DFT results

Calculations on Au<sub>2</sub>NiIn (space group No. 119) (on the lattice of Au2AgIn) with r2SCAN meta-GGA yield a mean distance to the closest neighbouring atom of 2.908 Å and a mean distance between the nickel site and the 12 closest atoms of 2.962 Å. Calculations on SrAg<sub>2</sub>AlGe (space group No. 44) with DFT (PBEsol) yield an E<sub>form</sub> of -0.3 eV per atom. Calculations on CdZrCu4 (space group F-43m) with DFT (PBEsol) yield an E<sub>form</sub> of -0.2 eV per atom. With r2SCAN meta-GGA, we obtain for In<sub>2</sub>Ga<sub>2</sub>PAs<sub>3</sub> (space group No. 160) (at 1 GPa) a volumetric change of -1.470 %. Calculations on CsNO<sub>3</sub> (caesium nitrate) (space group No. 155) with DFT-LDA yield an electron effective mass of 1.45 m_0. With HSE06 hybrid DFT, we obtain for Cs<sub>2</sub>PbClBr<sub>5</sub> (space group No. 107) (remark: without LO-TO splitting) a highest optical phonon frequency at Γ of 240 1/cm. Calculations on MgZrPtAg (space group No. 216) with optB86b-vdW yield an E<sub>form</sub> of -0.6 eV per atom. With DFT (PBEsol), we obtain for LaY<sub>4</sub>LiS<sub>8</sub> (space group No. 82) (remark: doubtful: the cell and its end members may not have kept one structure) a ΔH<sub>mix</sub> relative to La<sub>5</sub>LiS<sub>8</sub> (I-4) and Y<sub>5</sub>LiS<sub>8</sub> (I-4) of 10.20 meV atom⁻¹. With HISS, we obtain for SrCa2F6 (space group P-31m) (+0.8% biaxial strain in the (0001) plane) a volume of 17 Å^3/atom. With DFT (PBEsol), we obtain for GeO2 (space group I41/amd) a volume of 11 Å^3/atom. Experiment gives GeO2 (P42/mnm) a volume of 9.26 Å³/atom (diffraction). With PET-MAD-S 1.6 (machine-learned potential), we obtain for Pb<sub>2</sub>ZnSnTe<sub>4</sub> (space group No. 160) (remark: without LO-TO splitting) a highest optical phonon frequency at Γ of 148 1/cm. Calculations on RuNiCuAl3 (space group P4mm) with WC+SOC yield a N(E) within ~0.2 eV of E<sub>F</sub> of 0.385 states/eV per atom. Calculations on SrCa2NSb (space group P4/mmm) with HSE06 hybrid DFT yield a computed minimum direct band gap of 0.944 eV. Calculations on Al4TeSeS2 (space group R3m, no. 160) (under 4 GPa) with HSE06+D3(BJ) yield a volume of 22 Å^3/atom. Calculations on LiSnGaF<sub>6</sub> (space group No. 149) with DFT (PBEsol) yield a second-order elastic constant C<sub>13</sub> of 49.30 GPa, a second-order elastic constant C<sub>33</sub> of 87.06 GPa, a second-order elastic constant C<sub>44</sub> of 32.50 GPa, a Poisson's ratio from the Hill-averaged bulk and shear moduli of 0.336, a speed of sound (longitudinal, polycrystalline) of 4.640 km s⁻¹ and a polycrystalline transverse sound velocity of 2.306 km s⁻¹. Calculations on Mg<sub>3</sub>Sc (space group No. 194) with SCAN+rVV10 yield a volume of 22 Å^3/atom. With optB88-vdW, we obtain for Zr3S2Se4 (space group P3m1) (on the lattice of Ti3S2Se4) a N(E) within ~0.2 eV of E<sub>F</sub> of 0.173 states/eV per atom. Calculations on ScGaAlN<sub>3</sub> (space group No. 156) (-1% uniaxial strain along [1-100]) with HSE06 hybrid DFT yield a computed energy band gap of 2.5 eV. Calculations on Ag<sub>2</sub>POF<sub>5</sub> (space group No. 44) with HSE06 hybrid DFT yield an E<sub>form</sub> of -1.9 eV per atom. With PET-OMat-S (machine-learned potential), we obtain for Ag<sub>3</sub>NbS<sub>2</sub>Se<sub>2</sub> (space group No. 35) a volume of 29 Å^3/atom. With SevenNet-0 (machine-learned potential), we obtain for Mg<sub>2</sub>Co<sub>3</sub>As (space group No. 166) an E<sub>form</sub> of -0.2 eV per atom. With MS2, we obtain for AlB<sub>2</sub>N<sub>2</sub>P (space group No. 119) an E<sub>form</sub> of -0.7 eV per atom. Calculations on VFeP (space group No. 194) with HSE06 hybrid DFT (remark: without LO-TO splitting) yield a highest optical phonon frequency at Γ of 409 1/cm. With WC, we obtain for Mg<sub>2</sub>CdSe<sub>2</sub>Te (space group No. 36) (-3% uniaxial strain along [100]) a strain energy per atom of 3.241 meV atom⁻¹ and a uniaxial stress (tension positive) of -1.183 GPa. Calculations on fergusonite LaNbO4 (space group C2/c) (+2.4% biaxial strain in the (001) plane) with r2SCAN meta-GGA yield a volume of 14 Å^3/atom. As measured, unstrained LaNbO4 (C2/c) has a volume of 13.95 Å³/atom (diffraction). Calculations on BaPbWO<sub>6</sub> (space group No. 149) with DFT (PBEsol) yield a second-order elastic constant C<sub>33</sub> of 74.71 GPa, a second-order elastic constant C<sub>44</sub> of 26.27 GPa, a Poisson's ratio from the Hill-averaged bulk and shear moduli of 0.344, a speed of sound (longitudinal, polycrystalline) of 4.002 km s⁻¹, a polycrystalline transverse sound velocity of 1.953 km s⁻¹ and a Debye temperature derived from elastic moduli of 257.6 K. With r2SCAN meta-GGA, we obtain for Si<sub>4</sub>CGe<sub>3</sub> (space group No. 115) an E<sub>form</sub> of 0.2 eV per atom. With HISS, we obtain for TaSi2 (space group P4/nmm) (on the lattice of TaGe2) a N(E) within ~0.2 eV of E<sub>F</sub> of 0.312 states/eV per atom. With DFT (PBEsol), we obtain for Y<sub>2</sub>LuCrO (space group No. 123) (at 15 GPa) a net magnetic moment μ of 0.6 μB/atom. With PBEsol+D3(BJ), we obtain for CsRbLi<sub>4</sub>Cl<sub>6</sub> (space group No. 12) an E<sub>form</sub> of -2.0 eV per atom. With PET-OMAD-S (machine-learned potential), we obtain for Ti<sub>2</sub>SiGe (space group No. 38) a G<sub>VRH</sub> of 78.10 GPa, a Young's modulus (Voigt–Reuss–Hill average) of 196.9 GPa, a Poisson's ratio from the Hill-averaged bulk and shear moduli of 0.260, a speed of sound (longitudinal, polycrystalline) of 6.672 km s⁻¹, a polycrystalline transverse sound velocity of 3.798 km s⁻¹ and a Debye temperature derived from elastic moduli of 508.9 K. Calculations on CaFe<sub>2</sub>Al<sub>3</sub> (space group No. 123) with r2SCAN meta-GGA yield an E<sub>form</sub> of -0.1 eV per atom.